Simulation summary

Calculations on a V_S⁰ center (site 2 of 5) in ordered Hf₀.₈Ti₀.₂S₂ in P-1 (30 atoms per supercell) with PBE+D3(BJ) yield a calculated max. energy gap near EF of 0.655 eV and a calculated ε(lowest unoccupied) − ε(highest occupied) of 0.000 eV. With HSE, we obtain for a V_Al⁰ center in CoAl₂O₄ spinel (28 atoms per supercell) (remark: doubtful) a calculated max. energy gap near EF of 1.109 eV, a total spin moment per cell of 0.001 μB and a largest local magnetic moment (spin contribution) of 3.067 μB. Experimentally, CoAl2O4 (Fd-3m) has a band gap of 3.9 eV (powder, nanostructure, diffuse reflectance). Calculations on a P_Te center in a sheet of PtTe₂ (dopant: P, 7.14%) with HSE (remark: doubtful) yield a calculated max. energy gap near EF of 0.494 eV. Calculations on LiZnPS₄ in I-4 with r²SCAN yield a calculated max. energy gap near EF of 3.115 eV and a calculated ε(lowest unoccupied) − ε(highest occupied) of 3.115 eV. Measurements on it find a band gap of 3.38 eV (powder, optical gap). Calculations on a V_Cl⁰ center in RbO₃Cl in R3m (35 atoms per supercell) with GGA-PBE yield a calculated max. energy gap near EF of 2.797 eV and a calculated ε(lowest unoccupied) − ε(highest occupied) of 1.199 eV. Calculations on ordered ZrS₁.₅Se₀.₅ in P3m1 with HSE yield a calculated max. energy gap near EF of 1.176 eV and a calculated ε(lowest unoccupied) − ε(highest occupied) of 1.176 eV. With optB88-vdW, we obtain for Cd4Hg2S5Se in Cm a calculated max. energy gap near EF of 0.331 eV and a calculated ε(lowest unoccupied) − ε(highest occupied) of 0.331 eV. With r²SCAN, we obtain for a Cd_Na center (4-fold site) in Na₆PbO₅ in I4mm (dopant: Cd, 16.7%) a calculated max. energy gap near EF of 0.891 eV and a calculated ε(lowest unoccupied) − ε(highest occupied) of 0.000 eV. Calculations on FeScO₃ in R32 with BLYP yield a calculated max. energy gap near EF of 0.863 eV and a calculated ε(lowest unoccupied) − ε(highest occupied) of 0.863 eV. Calculations on a Cr_W center in a sheet of WSSe (dopant: Cr, 25%) with GGA-PBEsol (remark: doubtful) yield a calculated max. energy gap near EF of 1.251 eV and a calculated ε(lowest unoccupied) − ε(highest occupied) of 1.251 eV. With AM05, we obtain for a V_Ni⁰ center in Na₂NiO₂ in Immm (35 atoms per supercell) a calculated max. energy gap near EF of 0.620 eV and a calculated ε(lowest unoccupied) − ε(highest occupied) of 0.000 eV. With DFT-LDA, we obtain for In substituting for Sn in SnGeO4 in Cmmm (1 in 4) a calculated max. energy gap near EF of 0.911 eV and a calculated ε(lowest unoccupied) − ε(highest occupied) of 0.000 eV. Calculations on an Oᵢ⁰ center in Ga₂Al₂GeO₈ in C2/m (39 atoms per supercell) with r²SCAN yield a calculated max. energy gap near EF of 3.570 eV and a calculated ε(lowest unoccupied) − ε(highest occupied) of 3.570 eV. With mBJ, we obtain for Al₄BAs₄Sb in Cm a calculated max. energy gap near EF of 0.769 eV and a calculated ε(lowest unoccupied) − ε(highest occupied) of 0.769 eV. With HSE, we obtain for ordered Sc₀.₅Al₀.₅N in P3m1 a calculated max. energy gap near EF of 4.555 eV and a calculated ε(lowest unoccupied) − ε(highest occupied) of 4.555 eV. Calculations on Na2AgSb in Cmcm with HSEsol yield a calculated max. energy gap near EF of 1.084 eV and a calculated ε(lowest unoccupied) − ε(highest occupied) of 1.084 eV. With HSE06@PBE, we obtain for PbF₂ in R-3m (biaxially strained by -3% in the (111) plane) a calculated max. energy gap near EF of 5.602 eV and a calculated ε(lowest unoccupied) − ε(highest occupied) of 5.602 eV. In the lab, unstrained PbF2 (Fm-3m) shows a band gap of 5.84 eV (298 K, reflectance). Calculations on a neutral N vacancy (site 1 of 6) in ScAl5N6 in Cm (36-atom cell) with r²SCAN yield a calculated max. energy gap near EF of 1.862 eV and a calculated ε(lowest unoccupied) − ε(highest occupied) of 0.000 eV. Calculations on a Hf_Sc center (site 1 of 2) in ordered Sc₀.₅In₀.₂₅Al₀.₂₅N in Cm (dopant: Hf, 12.5%) with GGA-PBE yield a calculated max. energy gap near EF of 1.260 eV and a calculated ε(lowest unoccupied) − ε(highest occupied) of 0.000 eV. Calculations on ordered In₀.₇₅Al₀.₂₅P in P-42m (biaxially strained by -2.4% in the (001) plane) with BLYP yield a calculated max. energy gap near EF of 1.304 eV and a calculated ε(lowest unoccupied) − ε(highest occupied) of 1.304 eV. Experimentally, In0.75Al0.25P (alloy, P63mc) has a band gap of 2.05 eV (nanostructure, 300 K, cathodoluminescence). Calculations on a V_Se⁰ center (site 3 of 7) in ordered WS₀.₂₅Se₁.₇₅ in P3m1 (36 atoms per supercell) with vdW-DF-C09 yield a calculated max. energy gap near EF of 0.537 eV and a calculated ε(lowest unoccupied) − ε(highest occupied) of 0.537 eV. With HSE06@PBE, we obtain for a S_Se center (2-fold site) in ordered Ba₁.₅Sr₀.₅H₃NSe₆ in P-6 (1 out of 12) (remark: doubtful) a calculated max. energy gap near EF of 0.755 eV. Calculations on Ag substituting for Be (site 1 of 3) in Be3ZnTe4 in R3m (1 in 12) with PBE0 (remark: doubtful: the k-mesh, or the interpolation on it, may be too coarse) yield a calculated max. energy gap near EF of 2.302 eV. With HSEsol, we obtain for a Ni_Li center in ordered Na₀.₅Li₀.₅Ta₀.₅Nb₀.₅O₃ in R3 (1 out of 4) a calculated max. energy gap near EF of 4.211 eV, a calculated ε(lowest unoccupied) − ε(highest occupied) of 0.000 eV, a total spin moment per cell of 1 μB and a largest local magnetic moment (spin contribution) of 1.597 μB.